Simulation summary

When tetragonal EuBeF₄ (space group I4₁/a) is calculated with r²SCAN+U, with Eu²⁺ and U = 5 eV, the bottom of the unoccupied 4f states (r2SCAN+U) is 15.3 eV and the highest filled 4f level in r2SCAN+U is 4.4 eV.
We ran r2SCAN on tetragonal PuZrN₂ (space group I4₁/amd) and found that its density is 11.19 g cm⁻³, its formation energy with respect to competing phases is 85 meV/atom, its cohesive energy is 6.39 eV per atom and its density of states at the Fermi energy is 0.11 per eV per atom.
When Hf2ZrO6 (space group P-3m1) is calculated with r2SCAN, the formation energy per atom is -3.7 eV per atom.
We ran PBE on zinc-blende ZnSe and found that its computed E_g^dir is 1.15 eV. Experiment gives it a band gap of 2.7 eV (bulk).
When orthorhombic RbMnWBr₆ (space group Pmma) is calculated with r²SCAN+U+rVV10, the maximum on-site magnetic moment is 4.55 Bohr magnetons and the μ_0M_s is 0.30 T.
We ran r²SCAN+U+rVV10 on alpha-TeO2 (space group P41212) and found that its volume per atom is 15 Å³ per atom. In experiments on it, the volume is 14.66 Å³/atom (diffraction).
When tetragonal TiV₂Mn₂ (space group P4/nmm) is calculated with r2SCAN, the formation energy per atom is -0.1 eV per atom.
When tetragonal RhPb₃ (space group I4̄2m) is calculated with LDA, the volume per atom is 23 Å³ per atom.